At the PBE level, hafnium molybdenum nitride (Hf3MoN4) (P-6m2) shows a computed band gap of 0.0 eV. At the PBEsol level, platinum bismuth selenide (PtBiSe) (P2_13) (remark: doubtful: differences from other cells or methods may come from unequal k-meshes, smearings or other settings) shows a mean linear thermal expansion coefficient at 300 K of 7.829 10⁻⁶/K and a mean Grüneisen parameter at 300 K of 1.389. When AgBr (Fm-3m) at ambient pressure is measured, the volume is 24.04 Å³/atom (diffraction). At the PET-OMAD-S (machine-learned potential) level, B1 silver bromide (external pressure of 8 GPa) shows a volume of 20 Å³/atom. At the PBEsol level, intermetallic YAuSn (P6_3mc) shows a resistivity times mean free path, ρλ (along c) of 140.9 10⁻¹⁶ Ω m².